DFT results

In3Ga3As4Sb2 (P1), neutral Ga-on-As antisite (site 4 of 4), 24-atom cell, from the pure elements
functional: PBE
remark: doubtful: it includes the strain energy of another functional's geometry
E_f: 1.62 eV

(311)-oriented SrH2 surface (Fm-3m), film thickness 10.6 Å
functional: LDA
calculated Eg (direct): 1.900 eV

Ag2BrI (R3m), (11-20) surface, 4.5 Å film
functional: PBEsol
average distance from each atom to its closest neighbor: 2.620 Å
film thickness (nucleus to nucleus): 2.995 Å
minimum atomic pair distance r_min: 2.579 Å

(11-20)-oriented wurtzite SiGe surface (P63mc), 3.9-Å-thick slab passivated with hydrogen
functional: rev-vdW-DF2
electron affinity (EA): 2.61 eV

Al3GaO6 (Cm)
functional: MACE-MPA-0 (machine-learned potential)
excess enthalpy over a mechanical mixture of C2/m Al2O3 and C2/m Ga2O3: 2.762 meV/atom

(110)-oriented beta-Hg surface, film thickness 13.4 Å
functional: PET-OMAD-S (machine-learned potential)
remark: doubtful
specific surface energy: 0.25 J/m^2

(110)-oriented NbP surface (I41md), film thickness 10.6 Å
functional: r2SCAN
remark: doubtful: it includes the strain energy of another functional's geometry
specific surface energy: 2.24 J/m^2

Ga2InPAs2 (I-4m2), (100) surface, 8.1 Å film
functional: PBE
ionisation energy: 4.89 eV

Mn2CoNi (Pmmm)
functional: LDA
a: 2.369 Å
lattice parameter b: 3.526 Å
lattice constant c: 4.733 Å
ρ: 9.555 g/cm^3
average distance from each atom to its closest neighbor: 2.334 Å
average distance from Mn to its 12 nearest neighbors: 2.410 Å

(11-20)-oriented ScTaC2 surface (R-3m), film thickness 7.9 Å
functional: PBEsol
average distance from each atom to its closest neighbor: 2.153 Å
film thickness (nucleus to nucleus): 6.324 Å
minimum atomic pair distance r_min: 2.056 Å

SnS2 (Fd-3m), (001) surface, 10.4 Å film
functional: HSE06@PBE
calculated Eg (direct): 1.778 eV
experiment: bulk SnS2 (P-3m1): smallest direct gap = 2.88 eV (optical measurement)

Au3Cd2 (C2/m)
functional: SevenNet-0 (machine-learned potential)
remark: without LO-TO splitting
maximum zone-center phonon frequency (no LO-TO splitting): 120 cm-1

MgCdZn2O4 (P3m1), neutral Mg interstitial, 32-atom cell, from the pure elements
functional: MACE-MPA-0 (machine-learned potential)
E_f: -0.53 eV

TiSnSSe3 (Pm), Sc_{Ti}, Sc doping level: 25%
functional: SCAN
remark: doubtful
mean density of states in a window of roughly ±0.4 eV centred on EF: 0.259 states/eV per atom

(11-20)-oriented InGaTe2 surface (R-3m), film thickness 6.4 Å
functional: PBEsol
remark: doubtful
minimum atomic pair distance r_min: 2.601 Å

PtPdSi (I-4m2), Pd_{Si}^0, 24-atom simulation cell, with respect to the elemental phases
functional: PET-OMat-S (machine-learned potential)
remark: doubtful
E_f: 2.43 eV

Ta2NbC3 (Immm)
functional: r2SCAN
remark: doubtful: it includes the strain energy of another functional's geometry
excess enthalpy over a mechanical mixture of Fm-3m TaC and Fm-3m NbC: -4.640 meV/atom

wurtzite InN (P63mc), neutral N vacancy, 36-atom cell, In-rich
functional: PBEsol
E_f: 1.50 eV

(010)-oriented CdZnSe2 surface (Pmc21), film thickness 21.6 Å
functional: r2SCAN
electron affinity (EA): 4.25 eV

(111)-oriented W surface (Im-3m), film thickness 4.6 Å
functional: SevenNet-l3i5 (machine-learned potential)
specific surface energy: 6.07 J/m^2
experiment: W (Im-3m): mean surface energy = 2.9 J/m² (crystal-vapour)

4H-NbSe2, V_{Se}^0 (site 3 of 4), calculated in a cell of 36 atoms
functional: r2SCAN+D3(BJ)
average nearest-neighbor outward relaxation at the defect site: 0.272 Å
maximum host-atom displacement Δr_max: 0.674 Å

(11-20)-oriented CuPt-ordered Ga2AsSb surface (R3m), film thickness 10.4 Å
functional: PBE
electron affinity (EA): 4.16 eV

(110)-oriented MoB4 surface (Immm), film thickness 12.6 Å
functional: PBEsol
specific surface energy: 2.27 J/m^2

(110)-oriented NbFeSb surface (F-43m), film thickness 6.3 Å
functional: PBE
remark: doubtful
E_vac − EF: 4.12 eV

InSe (R3m), free-standing 2D crystal, 2 layers thick
functional: HSE06@PBE
calculated Eg: 1.67 eV
experiment: InSe (R3m): band gap = 1.55 eV (nanostructure, 4 layers, 300 K, Photoluminescence)

Sb2ScFeO6 (R3m)
functional: WC
remark: not the ground state; doubtful: it includes the strain energy of another functional's geometry
heat of formation: -1.80 eV/atom

Sb4S3Se3 (Pm), free-standing 2D crystal, layer count 1
functional: PET-MAD-S 1.6+D3(BJ) (machine-learned potential)
heat of formation: -0.23 eV/atom

Ag3Zn3Ge2 (Pmm2), V_{Ag}^0 (site 1 of 2), 32-atom simulation cell, with respect to the elemental phases
functional: r2SCAN
remark: doubtful: it includes the strain energy of another functional's geometry
E_f: 0.31 eV

Zr2WMoS8 (P3m1), V_{S}^0 (site 4 of 8), 36-atom simulation cell, with respect to the elemental phases
functional: LDA
remark: doubtful: it includes the strain energy of another functional's geometry
E_f: 4.49 eV

LiLaBi2 (P4/nmm)
functional: PBEsol+D3(BJ)
remark: doubtful: it includes the strain energy of another functional's geometry
heat of formation: -0.83 eV/atom

TiNi2Al (Fm-3m)
functional: PBE
volume per atom: 12.8 A^3/atom

(110)-oriented chalcopyrite CdGeAs2 surface, film thickness 4.2 Å
functional: LDA
ionisation energy: 5.52 eV